First-principles data

orthorhombic Si2CSn (Pmm2, #25) by PET-OMat-S (machine-learned potential) -> arithmetic mean of the Voigt and Reuss shear moduli 27.72 GPa, Young's modulus (Voigt–Reuss–Hill average) 75.44 GPa, Hill-averaged Poisson ratio 0.361, Vickers hardness (empirical model) 4.186 GPa, longitudinal wave velocity of the polycrystalline aggregate 5.414 km s⁻¹, speed of sound (shear waves, polycrystal) 2.528 km s⁻¹
rhombohedral Zr3Ge3N8 (R-3m, #166) by PET-OMat-S (machine-learned potential) -> arithmetic mean of the Voigt and Reuss shear moduli 64.65 GPa, Young's modulus (Voigt–Reuss–Hill average) 173.0 GPa, elastic constant C11 267.1 GPa, elastic constant C12 144.6 GPa, elastic constant C13 113.4 GPa, elastic constant C33 321.6 GPa
Cd2Zn3SeTe4 (Imm2) by PET-MAD-S 1.6 (machine-learned potential) -> arithmetic mean of the Voigt and Reuss shear moduli 19.80 GPa, Young's modulus (Voigt–Reuss–Hill average) 51.77 GPa
cubic EuPdCdHg (F-43m, #216) by MACE-MPA-0 (machine-learned potential) -> arithmetic mean of the Voigt and Reuss shear moduli 1.26 GPa, Young's modulus (Voigt–Reuss–Hill average) 3.73 GPa, elastic constant C11 51.66 GPa, elastic constant C12 43.08 GPa, elastic constant C44 0.36 GPa, Hill-averaged Poisson ratio 0.486
tetragonal Fe2Co2PtAu3 (P4mm, #99) by EAM (force field) -> arithmetic mean of the Voigt and Reuss shear moduli 50.56 GPa, Young's modulus (Voigt–Reuss–Hill average) 139.1 GPa, elastic constant C11 252.7 GPa, elastic constant C12 148.1 GPa, elastic constant C13 172.5 GPa, elastic constant C33 195.4 GPa
cubic perovskite calcium stannate by optB88-vdW -> arithmetic mean of the Voigt and Reuss shear moduli 85.36 GPa, Young's modulus (Voigt–Reuss–Hill average) 212.7 GPa, elastic constant C11 278.6 GPa, elastic constant C12 70.08 GPa, elastic constant C44 74.66 GPa [observed: CaSnO3 (Pnma): shear modulus = 89.3 GPa (powder, ultrasonic interferometry)]
rhombohedral CdPbSe2 (R-3m, #166) by DFT-PBEsol -> arithmetic mean of the Voigt and Reuss shear moduli 24.77 GPa, Young's modulus (Voigt–Reuss–Hill average) 65.64 GPa, elastic constant C11 94.07 GPa, elastic constant C12 45.72 GPa, elastic constant C13 48.97 GPa
cubic Ca4GeBr4 (P-43m, #215) by PET-OMat-S (machine-learned potential) -> arithmetic mean of the Voigt and Reuss shear moduli 3.13 GPa, Young's modulus (Voigt–Reuss–Hill average) 9.01 GPa, elastic constant C11 40.43 GPa, elastic constant C12 18.53 GPa, elastic constant C44 0.86 GPa
Zn3O4 (Fd-3m) by SevenNet-0 (machine-learned potential) -> arithmetic mean of the Voigt and Reuss shear moduli 29.35 GPa, Young's modulus (Voigt–Reuss–Hill average) 82.56 GPa, elastic constant C11 175.5 GPa, elastic constant C12 133.4 GPa, elastic constant C44 36.63 GPa, Hill-averaged Poisson ratio 0.407
K2Mn2PAs (P4mm) by MACE-MPA-0 (machine-learned potential) (remark: doubtful: it relaxed to a cell whose proportions differ from the given one's by over 8%) -> arithmetic mean of the Voigt and Reuss shear moduli 8.10 GPa, Young's modulus (Voigt–Reuss–Hill average) 21.03 GPa, Hill-averaged Poisson ratio 0.298, longitudinal wave velocity of the polycrystalline aggregate 3.052 km s⁻¹, speed of sound (shear waves, polycrystal) 1.637 km s⁻¹, θ_D from the mean sound velocity 181.6 K
trigonal Ti3V3Al2C4 (P3m1, #156) by PET-OMAD-S (machine-learned potential) -> arithmetic mean of the Voigt and Reuss shear moduli 123.2 GPa, Young's modulus (Voigt–Reuss–Hill average) 298.2 GPa, elastic constant C11 327.7 GPa, elastic constant C12 89.87 GPa, elastic constant C13 101.0 GPa, elastic constant C33 304.4 GPa
monoclinic PtNi2GeSi2 (Pm, #6) by PET-OMat-S (machine-learned potential) -> arithmetic mean of the Voigt and Reuss shear moduli 50.75 GPa, Young's modulus (Voigt–Reuss–Hill average) 137.3 GPa, Hill-averaged Poisson ratio 0.353, longitudinal wave velocity of the polycrystalline aggregate 4.927 km s⁻¹, speed of sound (shear waves, polycrystal) 2.351 km s⁻¹, θ_D from the mean sound velocity 332.3 K
wurtzite InN (P63mc) by DFT (LDA) (remark: doubtful) -> arithmetic mean of the Voigt and Reuss shear moduli 55.20 GPa, Young's modulus (Voigt–Reuss–Hill average) 147.1 GPa, elastic constant C11 226.6 GPa, elastic constant C12 117.5 GPa, elastic constant C13 96.87 GPa, elastic constant C33 237.4 GPa [observed: C12 = 104 GPa (298 K); InN (P63mc): C11 = 225 GPa (film, grazing-incidence inelastic x-ray scattering), C13 = 108 GPa (film, grazing-incidence inelastic x-ray scattering), C33 = 265 GPa (film, grazing-incidence inelastic x-ray scattering)]
tetragonal CdHgSe2 (P-4m2, #115) by DFT (LDA) (remark: doubtful) -> arithmetic mean of the Voigt and Reuss shear moduli 11.12 GPa, Young's modulus (Voigt–Reuss–Hill average) 31.48 GPa, elastic constant C11 83.27 GPa, elastic constant C12 44.82 GPa, elastic constant C13 57.52 GPa, elastic constant C33 69.84 GPa
t-selenium by revPBE+D3(BJ) -> arithmetic mean of the Voigt and Reuss shear moduli 26.59 GPa, Young's modulus (Voigt–Reuss–Hill average) 63.63 GPa, elastic constant C11 51.31 GPa, elastic constant C12 9.90 GPa, elastic constant C13 30.34 GPa [observed: shear modulus = 6.6 GPa (trigonal gray, polycrystal), Young's modulus = 24 GPa, C11 = 19.8 GPa (at room temperature, on a single crystal), C12 = 7.1 GPa (hexagonal, single crystal, 300 K), C13 = 25.2 GPa (trigonal, single crystal, 298 K)]
rhombohedral Sc3AlO6 (R3, #146) by SevenNet-l3i5 (machine-learned potential) -> arithmetic mean of the Voigt and Reuss shear moduli 83.72 GPa, Young's modulus (Voigt–Reuss–Hill average) 217.0 GPa, elastic constant C11 318.6 GPa, elastic constant C12 151.6 GPa, elastic constant C13 107.8 GPa, elastic constant C33 249.8 GPa
orthorhombic Fe2CoPd3Ni2 (Amm2, #38) by EAM (force field) -> arithmetic mean of the Voigt and Reuss shear moduli 49.73 GPa, Young's modulus (Voigt–Reuss–Hill average) 135.3 GPa, Hill-averaged Poisson ratio 0.360, longitudinal wave velocity of the polycrystalline aggregate 4.808 km s⁻¹, speed of sound (shear waves, polycrystal) 2.249 km s⁻¹, θ_D from the mean sound velocity 322.1 K
orthorhombic SnGeO4 (Cmmm, #65) by PET-OMat-S+D3(BJ) (machine-learned potential) -> arithmetic mean of the Voigt and Reuss shear moduli 94.33 GPa, Young's modulus (Voigt–Reuss–Hill average) 244.0 GPa, Hill-averaged Poisson ratio 0.293, longitudinal wave velocity of the polycrystalline aggregate 7.082 km s⁻¹, speed of sound (shear waves, polycrystal) 3.829 km s⁻¹, θ_D from the mean sound velocity 572.4 K
rhombohedral Mn2CoNiSb2 (R3m, #160) by MACE-MPA-0 (machine-learned potential) -> arithmetic mean of the Voigt and Reuss shear moduli 61.76 GPa, Young's modulus (Voigt–Reuss–Hill average) 155.9 GPa, elastic constant C11 194.9 GPa, elastic constant C12 69.25 GPa, elastic constant C13 64.28 GPa, elastic constant C33 197.3 GPa
orthorhombic MoAg (Cmmm, #65) by MACE-MPA-0 (machine-learned potential) -> arithmetic mean of the Voigt and Reuss shear moduli 45.66 GPa, Young's modulus (Voigt–Reuss–Hill average) 126.4 GPa
niobium by CHGNet 0.3.0 (machine-learned potential) -> arithmetic mean of the Voigt and Reuss shear moduli 9.61 GPa, Young's modulus (Voigt–Reuss–Hill average) 28.15 GPa, elastic constant C11 163.5 GPa, elastic constant C12 116.0 GPa, elastic constant C44 4.70 GPa, Hill-averaged Poisson ratio 0.464 [observed: shear modulus = 37.6 GPa (bcc), Young's modulus = 108 GPa (A2), C11 = 246 GPa (single crystal, 300 K), C12 = 134 GPa (single crystal, 298 K, adiabatic), C44 = 28 GPa (bcc, single crystal, ultrasonic), Poisson's ratio = 0.397 (bcc)]
tetragonal FeCu3 (P4/mmm, #123) by PET-OMat-S (machine-learned potential) (remark: doubtful) -> arithmetic mean of the Voigt and Reuss shear moduli 40.11 GPa, Young's modulus (Voigt–Reuss–Hill average) 109.2 GPa, Hill-averaged Poisson ratio 0.361, longitudinal wave velocity of the polycrystalline aggregate 4.653 km s⁻¹, speed of sound (shear waves, polycrystal) 2.167 km s⁻¹, θ_D from the mean sound velocity 317.5 K
zinc blende cadmium selenide (F-43m, #216), using the HgSe cell parameters by DFT-r2SCAN -> arithmetic mean of the Voigt and Reuss shear moduli 15.89 GPa, Young's modulus (Voigt–Reuss–Hill average) 42.74 GPa, elastic constant C11 58.25 GPa, elastic constant C12 39.91 GPa, elastic constant C44 22.95 GPa [observed: CdSe (F-43m): Young's modulus = 53 GPa (film, on GaSb (211)B substrate, nanoindentation); unstrained CdSe (P63mc): shear modulus = 15.3 GPa]
tetragonal Fe7Co4Ni3 (P4mm, #99) by MACE-MPA-0 (machine-learned potential) -> arithmetic mean of the Voigt and Reuss shear moduli 69.77 GPa, Young's modulus (Voigt–Reuss–Hill average) 186.0 GPa, elastic constant C11 226.7 GPa, elastic constant C12 172.2 GPa, elastic constant C13 167.1 GPa, elastic constant C33 211.0 GPa